Simulation summary

## Zn4Se3Te [P3m1]
DFT (PBEsol) results
min. optical phonon freq. at Γ (imag. as negative): 36.35 1/cm

## ZnGaAl [R-3m]
PET-OMat-S (machine-learned potential) results
volume: 18.5 A^3/atom

## monoclinic zirconium titanium tungsten silicide (ZrTiWSi₆) [#3]
DFT (PBEsol) results
density of electronic states g(E) within roughly 0.2 eV on either side of the Fermi level: 0.253 states/eV per atom

## triclinic cesium strontium chloride (CsSrCl₃) [#1]
PBE0@PBE results
calculated band gap: 7.02 eV

## hexagonal diamond Sn [#194]
optB86b-vdW results
volume: 35.8 A^3/atom
experiment: Sn (I41/amd): volume 27.06 Å³/atom (298 K, diffraction)

## BiSbSe₃, nanosheet
MS2 results
calculated minimum vertical band gap: 0.970 eV

## rhombohedral gallium aluminum nitride (GaAlN₂) [#160]
PBE+D3(BJ) results
remark: without LO-TO splitting
highest phonon wavenumber at q = 0 (without LO–TO splitting): 712 1/cm

## tetragonal In₂PAs [#115]
PET-OMAD-S+D3(BJ) (machine-learned potential) results
elastic stiffness constant C44: 37.81 GPa
Poisson's ratio (Hill): 0.311
Vickers hardness (empirical model): 4.199 GPa
v_L (polycrystal): 4.346 km s⁻¹
speed of sound (shear waves, polycrystal): 2.278 km s⁻¹
elastic Debye temperature θ_D: 256.1 K